Simulation summary

ScAgSe2 [P212121], (100) surface, 7.9 Å film by r2SCAN meta-GGA => surface energy 0.43 J/m²
ordered GaSe0.75S0.25 [P-6m2, #187], V_Se (q = 0) (site 3 of 3), supercell size: 48 atoms by r2SCAN+D3(BJ) => calculated widest gap near the Fermi level 0.754 eV, calculated gap between filled and empty levels 0.754 eV
InLaO [P4/nmm, #129], In_La (q = 0), supercell size: 24 atoms by r2SCAN meta-GGA => density of states within about 0.4 eV of the Fermi level 0.358 states/eV per atom
Au5Ta [C2/m, #12], (1 1 0)-oriented surface, t_film = 8.3 Å by DFT (PBEsol) => surface energy 1.45 J/m²
I4LiSc [C2/m, #12], 2D sheet, number of layers: 2 by MS2 (remark: doubtful) => hole mass (harmonic mean over directions) 0.711 m_e
Al3InLa4Zn4 [Pm, #6] by r2SCAN meta-GGA => density of states within about 0.4 eV of the Fermi level 0.524 states/eV per atom, shear modulus (Hill average) 40.18 GPa, Young's modulus (Hill average) 97.22 GPa, energy of mixing from LaZnAl and LaZnIn in the C2/m structure 4.206 meV/atom, Poisson's ratio (Hill average) 0.210, longitudinal speed of sound in a polycrystal 4.299 km/s
FeIn2Se4 [I-4, #82], Cu_Fe, 1-in-5 replacement by sX-LDA (remark: doubtful) => calculated widest gap near the Fermi level 1.228 eV, calculated gap between filled and empty levels 1.228 eV
PdNi3 [C2/m] by DFT (PBEsol) => magnetic moment 0.58 μB per atom; vs experiment: Ni0.75Pd0.25 (alloy, Fm-3m): saturation moment per atom 0.59 μB
Al3Zr2 [Fdd2, #43], (1 0 0)-oriented surface, t_film = 7.2 Å by r2SCAN meta-GGA => work function 3.86 eV
BaMgY2O5 [Immm], (100) surface, 7.5 Å film by vdW-DF-cx => electron affinity 1.03 eV
AgLa5Pb3 [P63/mcm, #193] by r2SCAN meta-GGA => density of states within about 0.4 eV of the Fermi level 0.894 states/eV per atom
Sc4IrAg3 [R-3m], neutral Ag vacancy (next to 3 Ag, 3 Ir and 8 Sc), 32-atom cell, from the pure elements by LAK (remark: doubtful: it includes the strain energy of another functional's geometry) => formation energy 0.35 eV
Ga7P5Sb2 [Cm, #8], Zn_Ga (site 3 of 7), 1-in-21 replacement by HSE06 hybrid DFT => calculated gap between filled and empty levels 0.000 eV
chalcopyrite As2SiZn [I-42d, #122], Pt_Zn, 1-in-10 replacement by DFT (PBEsol) => substitution energy 0.97 eV
B2 AlOs, (1 1 0)-oriented surface, t_film = 6.4 Å by HSEsol => work function 4.88 eV
Ir2RhAl8 [Immm] by HSE12s => calculated band gap 0.00 eV
Ta3NbCo12 [Cmmm], neutral Ta vacancy (site 1 of 2), 32-atom cell by DFT (PBEsol) => density of states within about 0.4 eV of the Fermi level 1.180 states/eV per atom, spin polarisation near the Fermi level -40.32 %, net spin moment of the cell 17.07 μB, largest spin moment on one atom 1.116 μB
N3TiVZr [P3m1, #156], Hf_Zr, 1-in-4 replacement by DFT-LDA (remark: doubtful: the cells may differ in a second way, such as a distortion that only some of them made, so their differences needn't come from the stated change) => density of states within about 0.4 eV of the Fermi level 0.505 states/eV per atom
cubic S2Ti [Fd-3m, #227], Si_Ti, 1-in-16 replacement by r2SCAN meta-GGA => lattice constant a 9.796 Å, mean distance from the doped site to its 6 nearest neighbours 2.314 Å, change in volume per atom -0.431 %
CdZrF6 [Fm-3m], (001) surface, 16.9 Å film by HSEsol => electron affinity 3.66 eV
Ga3In5Se6Te2 [P1, #1], Bi_Se (site 3 of 6), 1-in-12 replacement by r2SCAN+D4 (remark: doubtful) => net spin moment of the cell 0.333 μB, largest spin moment on one atom 0.086 μB
CoGeMn [Pnma, #62], (0 0 1)-oriented surface, t_film = 3.5 Å by HSE06 hybrid DFT (remark: doubtful) => work function 4.27 eV
Mg15Y [P-6m2], Cd substituting for Mg (site 1 of 5), 1 in 45 by SG4 => substitution energy -0.23 eV
Au4PtSc5 [P4/mmm, #123], Ti_Sc (site 2 of 3), 1-in-20 replacement by r2SCAN+SOC (remark: doubtful: it includes the strain energy of another functional's geometry) => substitution energy 1.09 eV